{"formula": "trigonal ordered Si₀.₅Ge₀.₅", "sg": "P3m1, trigonal", "xc": "HSE", "theoretical VBM–CBM gap [eV]": 1.12, "measured": "Si0.5Ge0.5 (alloy, amorphous): optical gap = 1.43 eV (film, hydrogenated a-Si,Ge:H, about 50 at.% Ge, magnetron sputtered, Tauc plot)"}
{"formula": "NbAs", "sg": "P63/mmc", "xc": "r²SCAN", "Debye temperature derived from elastic moduli [K]": 358.6, "measured": "NbAs (Weyl semimetal phase, I41md): Debye temperature = 450 K (single crystal, calorimetric, thermal relaxation calorimetry)"}
{"formula": "tetragonal BNO₄", "sg": "I4̄, tetragonal", "xc": "GGA-PBEsol", "calculated density [g/cm3]": 3.050, "average nearest-neighbor distance ⟨d_NN⟩ [angstrom]": 1.396, "a-axis length [angstrom]": 4.014, "unit-cell parameter c [angstrom]": 6.004, "avg. NN distance at the N site (4 neighbors) [angstrom]": 1.380}
{"formula": "tetragonal ordered Mg₀.₅Zn₀.₅S", "sg": "P4̄m2, tetragonal", "xc": "PET-OMAD-S (machine-learned potential)", "Hill shear modulus [GPa]": 23.00, "Hill-averaged Young's modulus [GPa]": 61.71, "highest Γ-point phonon frequency of the simulation cell [cm⁻¹]": 352.3, "ΔH_mix relative to ZnS (F4̄3m) and MgS (F4̄3m) [meV per atom]": 13.52, "ν_H": 0.342, "polycrystalline P-wave velocity [km s⁻¹]": 5.588}